## monoclinic BaSe2 [C2/c]
HSE06@PBE results
calculated lowest direct band-gap energy E_dir: 1.692 eV

## rhombohedral WTi3C4 [R-3m], Mg substituting for Ti (site 2 of 2), on 1 of 12 sublattice sites
MACE-MPA-0 (machine-learned potential) results
energy of substitution: 3.32 eV

## InSe [R3m], sheet, 2 layers
PBE+D3(BJ) results
average nearest-neighbor distance: 2.656 Å
distance between the outermost atomic planes: 13.70 Å
average interlayer spacing: 8.323 Å

## Cu2AlGaS4 [I-4], neutral Cu vacancy (site 2 of 2), 32-atom cell, from the pure elements
PBE+D3(BJ) results
remark: doubtful: it includes the strain energy of another functional's geometry
ΔE_f: 0.84 eV

## trigonal ordered Si0.25Ge0.75O2 [P3]
DFT (PBEsol) results
ΔE_f: -1.82 eV per atom

## tetragonal PbSiGe2 [P-4m2], B substituting for Si, on 1 of 8 sublattice sites
DFT (PBE) results
remark: doubtful: it includes the strain energy of another functional's geometry
energy of substitution: 1.00 eV

## NbNi3 [Pmmn], (100) surface, 6.3 Å film
DFT (PBEsol) results
calculated energy band gap: 0.00 eV

## (010)-oriented monoclinic ordered NiP0.5As0.5 surface [C2/m], film thickness 5.2 Å
RPBE results
workfunction: 4.54 eV

## CaMgNi4O8 [I-4]
DFT (PBE) results
net magnetic moment μ: 0.29 Bohr magnetons per atom

## (110)-oriented zinc-blende HfC surface, film thickness 7.1 Å
DFT (PBE) results
calculated energy band gap: 0.31 eV

## NiSi [Pmmn]
SevenNet-l3i5 (machine-learned potential) results
remark: doubtful: it relaxed to a cell whose proportions differ from the given one's by over 8%
volume per atom: 11.7 Å³/atom
experimental value: NiSi (Pnma): volume = 12.09 Å³/atom (diffraction)

## (11-20)-oriented rhombohedral CuFe surface [R-3m], film thickness 7.4 Å
CHGNet 0.3.0 (machine-learned potential) results
surface energy per unit area: 1.44 J m-2

## Ag
DFT (PBE) results
VRH Poisson's ratio: 0.361
v_L (polycrystal): 3.577 km s⁻¹
polycrystalline transverse sound velocity: 1.668 km s⁻¹
Θ_D (elastic): 214.1 K
experimental value: Poisson's ratio = 0.38 (bulk), longitudinal speed of sound = 3600 m/s (typical value), transverse speed of sound = 1.59 km/s (293 K, isotropic solid), Debye temperature = 220 K (fcc)

## triclinic MnIrB2P2 [P1]
r2SCAN meta-GGA results
average DOS within approximately ±0.4 eV of the Fermi level: 0.243 states/eV per atom

## BaCaSn2O6 [I-42m]
DFT (PBEsol) results
ΔE_f: -2.28 eV per atom

## (100)-oriented orthorhombic Rb2PdTe2 surface [Immm], film thickness 4.0 Å
DFT-LDA results
surface energy per unit area: 0.55 J m-2

## trigonal ordered In0.5Ga0.5S0.25Se0.75 [P3m1], As substituting for Se (site 3 of 3), dopant: As, 8.33%
PBE+D3(BJ) results
remark: doubtful
net spin magnetization integrated over the cell: 0.222 μB
highest spin moment of any atom: 0.042 μB

## rutile TiO2, N substituting for O, on 1 of 16 sublattice sites
DFT (PBE) results
net spin magnetization integrated over the cell: 1 μB
highest spin moment of any atom: 0.531 μB

## L10 NiCu [P4/mmm], (110) surface, 14.2 Å film
DFT-LDA results
workfunction: 5.20 eV

## monoclinic Hf2ZrTi3NiAl2 [Pm]
DFT (PBEsol) results
mass density: 7.392 g cm⁻³
average nearest-neighbor distance: 2.661 Å
lattice constant a: 7.589 Å
length of lattice vector b: 3.167 Å
unit-cell edge length c: 7.597 Å
lattice parameter β (conventional cell): 119.9 degrees

## Si6C5Ge [Cm]
r2SCAN meta-GGA results
average DOS within approximately ±0.4 eV of the Fermi level: 0.090 states/eV per atom

## (100)-oriented orthorhombic ordered In0.4Al0.6P surface [Imm2], film thickness 4.0 Å
RPBE+D3(BJ) results
remark: doubtful: it includes the strain energy of another functional's geometry
surface energy per unit area: 1.09 J m-2

## FeNiAs4 [R-3m], (11-20) surface, 4.1 Å film
DFT (PBEsol) results
remark: doubtful
average DOS within approximately ±0.2 eV of the Fermi level: 0.791 states/eV per atom

## (11-20)-oriented rhombohedral Cs2O surface [R-3m], film thickness 10.6 Å
DFT (PBE) results
VBM depth below vacuum: 2.11 eV

## FeCo3, (001) slab, roughly 8 Å in thickness, corresponding to a {111} face of the cubic parent
rSCAN results
calculated energy band gap: 0.00 eV

## (110)-oriented beta-SiC surface, slab thickness 6.2 Å, H-passivated
HSE06@PBE results
calculated energy band gap: 3.45 eV
experimental value: bulk SiC (cubic, F-43m): band gap = 2.39 eV (300 K)

## cubic ordered AlAs0.75P0.25 [P-43m]
DFT (PBE) results
compression modulus: 71 GPa

## monoclinic ordered HfSi0.5Ge0.5Te4 [Cm]
PBE+D3(BJ) results
mean Ge–neighbor distance (4 nearest neighbors): 2.713 Å
mean Si–neighbor distance (4 nearest neighbors): 2.657 Å

## orthorhombic ordered Ta0.25Nb0.75C [Pmm2], Ti substituting for Ta, on 1 of 4 sublattice sites
DFT (PBEsol) results
energy of substitution: -0.29 eV

## Li6VCl8 [Fm-3m]
DFT-LDA results
calculated largest energy gap near the Fermi level: 3.151 eV
calculated gap between the highest occupied and lowest unoccupied levels: 1.206 eV

## AgIn [C2/m], (100) surface, 11.9 Å film
DFT (PBEsol) results
remark: doubtful: the cells may differ in a second way, such as a distortion that only some of them made, so their differences needn't come from the stated change
workfunction: 4.15 eV

## hexagonal BP [P63/mmc], nanosheet, 1 layer thick
PET-OMat-S (machine-learned potential) results
remark: doubtful: it includes the strain energy of another functional's geometry
ΔE_f: -0.04 eV per atom